Calculations on ZnGa2SnO6 in R3 with DD-r²SCANH yield a computed band gap of 4.62 eV.
With PBEsol+DMFT, we obtain for Cr$_2$FePtNi$_2$ in P4mm a computed band gap of 0.00 eV.
Calculations on ordered Cs$_{1.5}$Rb$_{0.5}$KAs in P3m1 with HSEsol yield a computed band gap of 0.49 eV.
Calculations on ordered Fe$_2$Si$_{1.5}$Ge$_{1.5}$ in C222 (+1.5% uniaxial strain along [001]) with TPSSh yield a computed band gap of 0.70 eV.
With r²SCAN+SOC, we obtain for Hf2OsAl3 in P63/mmc a computed band gap of 0.00 eV.
With PBE0-1/3, we obtain for LaAg5Te4 in C2/m a computed band gap of 1.91 eV.
With HSE06, we obtain for Zr$_2$SnC in P6$_3$/mmc (on the lattice of Zr2GeC) a computed band gap of 0.00 eV.
Calculations on Sr2AgTl in P21/m (on the lattice of Sr2AgAl) with WC yield a computed band gap of 0.00 eV.
Calculations on Zn$_3$P$_2$ in R$\bar{3}$c with r2SCAN yield a computed band gap of 0.00 eV. Experiment gives Zn3P2 (P42/nmc) a band gap of 1.5 eV.
Calculations on Mn3FePb2F12 in C2 with PBEsol+DMFT yield a computed band gap of 4.27 eV.
Calculations on hexagonal Gd$_2$O$_3$ (+1.5% biaxial strain in the (10-10) plane, other dimensions held) with HSE06 (remark: doubtful: the k-points may have missed a band edge, or a crossing of bands) yield a computed band gap of 5.47 eV. As measured, unstrained Gd2O3 (cubic, Ia-3) has a band gap of 5.4 eV.
With SG4, we obtain for Sr$_2$SH$_2$ in P$\bar{3}$m1 (+6.75% shear strain between [1-100] and [0001]) a computed band gap of 1.59 eV.
Calculations on LiNbO3-type ZnSnO3 in R3c (+3.6% uniaxial strain along [1-100]) with SCAN+rVV10 yield a computed band gap of 1.76 eV. In experiments on unstrained ZnSnO3 (R3c), the band gap is 3.4 eV.
With WC, we obtain for Hf$_4$WMn$_5$ in P4/mmm a computed band gap of 0.00 eV.
Calculations on RbPbCl$_3$ in R$\bar{3}$ (+1.6% biaxial strain in the (11-20) plane, other dimensions held) with HSE06 yield a computed band gap of 4.70 eV.
With r²SCANh, we obtain for CsKTl2Se4 in I4 a computed band gap of 1.96 eV.
With LDA, we obtain for chalcopyrite CdGeP$_2$ a computed band gap of 0.82 eV. Experiment gives it a band gap of 1.8 eV.
With TASK, we obtain for Zr2Pt2Se5Te3 in P3m1 a computed band gap of 0.00 eV.
With HSE06, we obtain for γ-MoC in P-6m2 (+0.75% biaxial strain in the (0001) plane) a computed band gap of 0.00 eV. Experimentally, unstrained MoC (NaCl type, Fm-3m) has a band gap of 0 eV (a metal, no gap).
Calculations on Mn$_3$FeSn$_2$F$_{12}$ in C2 with PBEsol yield a computed band gap of 0.15 eV.
With HSEsol, we obtain for Fe$_5$Co$_2$Ni in R3m (+3.6% biaxial strain in the (0001) plane) a computed band gap of 0.00 eV.
With HSE03, we obtain for Rh$_6$NiPt in Cmmm a computed band gap of 0.00 eV.
With r2SCAN, we obtain for BaAuSeF in P4/nmm a computed band gap of 0.78 eV.
Calculations on Fr$_3$CuAg$_2$Bi$_2$ in C2/m with mTASK yield a computed band gap of 2.29 eV.
With WC, we obtain for Ti$_2$ZnN MAX phase (+2% biaxial strain in the (0001) plane) a computed band gap of 0.00 eV.
Calculations on SrCu$_2$O$_2$ in I4$_1$/amd (-1% biaxial strain in the (100) plane) with PBEsol+U+D3(BJ) yield a computed band gap of 2.06 eV. Experiment gives unstrained SrCu2O2 (I41/amd) a band gap of 3.3 eV.
With PBEsol, we obtain for Zr$_4$HfTaMo$_2$C$_8$ in C2/m (+2% biaxial strain in the (001) plane) a computed band gap of 0.00 eV.
With r²SCAN+rVV10, we obtain for Mn$_3$CdO$_4$ in Pmmm (on the lattice of Mg3CdO4) a computed band gap of 0.00 eV.
With HSE06, we obtain for NaTaO$_3$ in Pnma (at 3 GPa) a computed band gap of 3.89 eV. In experiments on NaTaO3 (perovskite, Pnma) at ambient pressure, the band gap is 4.0 eV (powder, diffuse reflectance).
With GLLB-SC, we obtain for C$_2$N$_2$S$_3$ in Pnma (at 8 GPa) a computed band gap of 3.41 eV.
With MS1, we obtain for TaNbPtCo$_3$ in R3m a computed band gap of 0.00 eV.
Calculations on C$_{10}$H$_7$N$_3$ in P$\bar{1}$ (-1.2% biaxial strain in the (010) plane) with HSE06+D3(BJ) yield a computed band gap of 3.07 eV.